We ran r²SCAN on a neutral palladium interstitial in PdTi2N (#194) (32-site supercell, all Δμ = 0 relative to the elemental phases) (remark: doubtful) and found that its formation energy is 4.46 eV. When MnRh2Si (I4/mmm) is calculated with PBEsol+DMFT, the largest lasting moment of a d shell in the paramagnet is 3.766 μB and the largest instantaneous moment of a d shell is 3.892 μB. We ran GGA-PBEsol on Mo6S7Br (#148) (dopants on mutually distant sites) and found that its calculated widest gap near the Fermi level is 0.472 eV and its calculated gap between filled and empty levels is 0.000 eV. When a chromium dopant on a vanadium site (next to 1 Rh and 13 V) in RhV7 (#139) (sublattice concentration 1/28) is calculated with MS1 (remark: doubtful: it includes the strain energy of another functional's geometry), the substitution energy is 0.15 eV. When a neutral W vacancy (site 1 of 2) in VW3Cr2B4 (C2) (30-atom cell, from the pure elements) is calculated with r2SCAN+SOC (remark: doubtful: it includes the strain energy of another functional's geometry), the formation energy is 2.91 eV. When a neutral vacancy on the lanthanum sublattice (next to 4 As, 4 Ge and 8 Pd) in Pd4La2Ge3As (#99) (30-site supercell, all Δμ = 0 relative to the elemental phases) is calculated with r2SCAN+SOC (remark: doubtful: it includes the strain energy of another functional's geometry), the formation energy is 4.68 eV. We ran rVV10 on a two-dimensional crystal of ReNbS4 (#2) (2-layer) and found that its density of states within about 0.2 eV of the Fermi level is 0.358 states/eV per atom. When a (001)-oriented UB12 surface (#225) (t_film = 7.4 Å) is calculated with MS-PBEl, the density of states within about 0.2 eV of the Fermi level is 0.570 states/eV per atom. When a neutral lithium interstitial in In8PAs6Sb (#42) (32-site supercell, all Δμ = 0 relative to the elemental phases) is calculated with HSE (remark: doubtful: it includes the strain energy of another functional's geometry), the formation energy is 0.09 eV. We ran HISS on SnGe5Si2 (#25) and found that its calculated widest gap near the Fermi level is 0.843 eV and its calculated gap between filled and empty levels is 0.843 eV. We ran r²SCAN on a gallium dopant on a zinc site in kesterite ZnCu2GeS4 (sublattice concentration 1/4) and found that its calculated widest gap near the Fermi level is 0.714 eV and its calculated gap between filled and empty levels is 0.000 eV. In experiments on undoped ZnCu2GeS4 (I-4), the band gap is 2.25 eV (single crystal, spectroscopic ellipsometry at room temperature). When antiperovskite Mn4N (#221) is calculated with r²SCAN, the magnetic moment is 2.82 μB per atom. Measurements on it find a saturation moment per atom of 0.228 μB (fcc). When neutral mercury on the zinc site (site 4 of 4) in Zn2HgSeTe2 (#156) (36-site supercell, all Δμ = 0 relative to the elemental phases) is calculated with GGA-PBEsol, the formation energy is 0.63 eV. When a (100)-oriented SnIn2Rh2 surface (#127) (t_film = 3.5 Å) is calculated with MACE-MPA-0 (machine-learned potential), the surface energy is 0.95 J/m². When Al6Fe2Cr3 (#71) is calculated with MACE-MPA-0 (machine-learned potential) (remark: doubtful: the cell and its end members may not have kept one structure), the energy of mixing from Fe5Al6 and Cr5Al6 in the Immm structure is 68.78 meV/atom. We ran optPBE-vdW on P substituting for Se in RbPt2Se3 (R-3m) (1 in 12) and found that its calculated widest gap near the Fermi level is 0.211 eV and its calculated gap between filled and empty levels is 0.000 eV.